Computed values

Formula & Symmetry & System & Functional & Remark & Average volume per atom [Å^3/atom] & experiment \\
\hline
ZrAlC$_{2}$ & No. 123 & - & HISS+SOC & - & 11.6 & - \\
Ba$_{2}$CdIn & No. 225 & - & SCAN+rVV10 & - & 37.1 & - \\
Si4Ge3Sn & P3m1 & - & MACE-MPA-0 (machine-learned potential) & - & 23.3 & - \\
BiVO$_{4}$ & No. 5 & - & SevenNet-0+D3(BJ) (machine-learned potential) & - & 15.0 & BiVO4 (Pbcn): volume = 13.51 Å³/atom (diffraction) \\
AlBAs$_{2}$ & No. 115 & +1.6% uniaxial strain along [001] & MS2 & - & 18.2 & - \\
MgHg$_{2}$Zn$_{2}$Se$_{5}$ & No. 119 & - & DFT-PBEsol & - & 25.6 & - \\
AlBr$_{2}$I & No. 2 & at 6 GPa & PET-OMat-S+D3(BJ) (machine-learned potential) & - & 25.9 & - \\
HfS & No. 109 & - & DFT (LDA) & - & 16.3 & - \\
CGe & No. 25 & - & PET-OMat-S (machine-learned potential) & - & 12.4 & - \\
delafossite AgAlO2 & R-3m & +0.8% biaxial strain in the (0001) plane & DFT-PBEsol & - & 11.1 & unstrained AgAlO2 (P63/mmc): volume = 11.09 Å³/atom (diffraction) \\
Ni$_{2}$CuZn$_{4}$ & No. 139 & - & SevenNet-l3i5 (machine-learned potential) & - & 13.7 & - \\
Sc$_{6}$IrRu$_{3}$Tl$_{2}$ & No. 107 & - & DFT-PBEsol & - & 18.1 & - \\
CrB-type NbB & No. 63 & - & DFT (LDA) & - & 11.2 & volume = 11.39 Å³/atom (diffraction) \\
Sn$_{2}$PbSSeTe & No. 107 & - & DFT-r2SCAN & - & 29.2 & - \\
V2S3 & R-3c & at 2 GPa & GAM & - & 15.7 & - \\
Zr$_{2}$NbTaN$_{4}$ & No. 25 & - & MS-PBEl & - & 11.3 & - \\
SnGe2 & I41/amd & - & optPBE-vdW & - & 28.3 & - \\
wurtzite CdS & P63mc & +1% uniaxial strain along [0001] & Stillinger-Weber (force field) & - & 25.0 & unstrained CdS (P63mc): volume = 25.12 Å³/atom (diffraction) \\
PtAgCu2 & P4mm & - & optB86b-vdW & - & 13.9 & - \\
CdZn$_{3}$Se$_{2}$Te$_{2}$ & No. 156 & - & r2SCAN+D3(BJ)+SOC & - & 26.6 & - \\
CdTe & No. 136 & - & DFT-PBEsol & - & 36.1 & CdTe (F-43m): volume = 34.01 Å³/atom (diffraction) \\
SnGeSSe & No. 160 & at 1.5 GPa & DFT-PBEsol & - & 22.1 & - \\
TeSeO6 & Pnn2 & - & MACE-MPA-0 (machine-learned potential) & - & 12.5 & - \\
Nb$_{2}$O$_{5}$ & No. 12 & +0.8% uniaxial strain along [100] & SOGGA11 & doubtful: it relaxed to a cell whose proportions differ from the given one's by over 8% & 18.4 & unstrained Nb2O5 (C2/m): volume = 14.64 Å³/atom (diffraction) \\